How well do first-principles methods describe CuB2S4O16 (P-1)?

Volume: calculated: r2SCAN 11.94 Å³/atom | lab: 12.33 Å³/atom (diffraction); 11.75 Å³/atom (300 K, diffraction)